DFT results

At the rev-vdW-DF2 level, Pt₂SnSSe₅ (space group P3m1) (-2.4% biaxial strain parallel to (0001)) shows a volume of 22 Å³ per atom. At the DFT-PBEsol level, FeUS₃ (space group Cmcm) (uniaxially strained by +0.8% along [001]) shows a volume of 16 Å³ per atom. At the DFT (r2SCAN) level, HgWO4 (space group I41/a) shows a volume of 13 Å³ per atom. Experimentally, HgWO4 (C2/c) has a volume of 13.47 Å³/atom (295 K, diffraction). According to DFT-PBEsol, hcp Mn (10 GPa, hcp starting geometry) has a volume of 10 Å³ per atom. Experiment gives Mn (I-43m) at ambient pressure a volume of 12.20 Å³/atom (diffraction). At the DFT (r2SCAN) level, In3Te2 (space group R-3m) (at 1 GPa) shows a volume of 30 Å³ per atom. According to DFT-PBEsol, Cu3CoPtNi (space group P4mm) has a volume of 12 Å³ per atom. According to DFT-PBEsol, PtIrRuMo₃ (space group Amm2) (P = 8 GPa) has a volume of 14 Å³ per atom. At the HISS level, Ca2NiAu3Ga4 (space group P-4m2) (+1.2% biaxial strain in the (100) plane) shows a volume of 20 Å³ per atom. According to CHGNet 0.3.0 (machine-learned potential), HfO (space group I41md) has a volume of 12 Å³ per atom. According to hybrid DFT (HSE06), Sr2IrPt3In4 (space group P-4m2) (at 1.5 GPa) has a volume of 23 Å³ per atom. According to rVV10, F (space group R3̄m) (P = 8 GPa) (remark: doubtful: two programs disagree under rVV10) has a volume of 10 Å³ per atom. At the DFT (LDA) level, NiTe₅ (space group Cmmm) shows a volume of 27 Å³ per atom. At the DFT-PBEsol level, Al₂ZnTa (space group P4/mmm) shows a volume of 15 Å³ per atom. According to DFT (r2SCAN), Mg₂GeO₄ (space group I4̄2d) (+1.5% biaxial strain parallel to (001)) has a volume of 12 Å³ per atom. As measured, unstrained Mg2GeO4 (Fd-3m) has a volume of 10.01 Å³/atom (diffraction). At the DFT (r2SCAN) level, ScPdSn (space group P-62m) (+2% uniaxial strain along [0001]) shows a volume of 20 Å³ per atom. At the SG4 level, GaAu₂RhSc₄ (space group R3̄m) shows a volume of 18 Å³ per atom. According to PET-OMAD-S (machine-learned potential), Zr3ReAl3Si2 (space group P-62m) has a volume of 17 Å³ per atom. At the SevenNet-l3i5 (machine-learned potential) level, Ni₃Ta₂ (space group P4/nmm) (-0.5% biaxial strain parallel to (001)) shows a volume of 14 Å³ per atom. According to DFT-PBEsol, Ir₂FeIn (space group Fm3̄m) has a volume of 15 Å³ per atom. According to DFT (r2SCAN), ordered Mg₀.₈Zn₀.₂S (space group R3m) (uniaxially strained by +1.5% along [112̄0]) has a volume of 22 Å³ per atom. According to PET-OMat-S (machine-learned potential), BaGe₃O₄ (space group P6̄2c) (+1.6% biaxial strain parallel to (101̄0)) has a volume of 18 Å³ per atom. According to BEEF-vdW, Ag₂CO₃ (space group P2₁/m) (uniaxially strained by -1.5% along [100]) has a volume of 14 Å³ per atom. When unstrained Ag2CO3 (P21/m) is measured, the volume is 12.57 Å³/atom (diffraction). At the rev-vdW-DF2 level, As2Se5 (space group C2/m) shows a volume of 25 Å³ per atom. At the optB86b-vdW level, AlB₂ (space group P6/mmm) (uniaxially strained by +2% along [112̄0]) shows a volume of 9 Å³ per atom.